Calculated properties

InBiO2 (R-3m) by SG4 => V/N 16.7 Å^3/atom
TlCl2Br (Cm), under 3 GPa pressure by SevenNet-l3i5+D3(BJ) (machine-learned potential) => V/N 25.9 Å^3/atom
KInS3 (Cmc2_1) by DFT (r2SCAN) => V/N 26.9 Å^3/atom
ordered Ti1.5Hf0.5In (P4/mmm) by r2SCAN-L => V/N 19.5 Å^3/atom
Zr2MoPt (Fm-3m) by SevenNet-l3i5 (machine-learned potential) => V/N 18.5 Å^3/atom
NbSnS2Se2 (P-6m2) by DFT (LDA) => V/N 20.8 Å^3/atom
Sc3Zr (P-6m2) by DFT (r2SCAN) => V/N 24.5 Å^3/atom
MgGa4O7 (C2/c) by DFT-PBEsol => V/N 12.3 Å^3/atom
IrPSe (P2_13) by vdW-DF2 => V/N 18.5 Å^3/atom
La2InGe (Amm2) by r2SCAN+SOC => V/N 30.0 Å^3/atom
Ca2LaLu (P4mm) by hybrid DFT (HSE06) => V/N 39.2 Å^3/atom
Co2RhNi3Cd6 (Immm) by SevenNet-l3i5 (machine-learned potential) => V/N 15.7 Å^3/atom
Mg3HfZr5N3 (Cm) by DFT-PBEsol => V/N 17.5 Å^3/atom
AgAlS2 (P6_3/mmc) by PET-MAD-S 1.6 (machine-learned potential) => V/N 19.7 Å^3/atom; vs experimental value: AgAlS2 (P3m1): volume = 18.14 Å³/atom (diffraction)
Ca3Sn2PbTe6 (C2/m), +0.5% isotropic strain within the (001) plane by DFT (r2SCAN) => V/N 33.2 Å^3/atom
Hf2Pd (I4/mmm) by hybrid DFT (HSE06) => V/N 19.5 Å^3/atom; vs experimental value: volume = 19.48 Å³/atom (diffraction)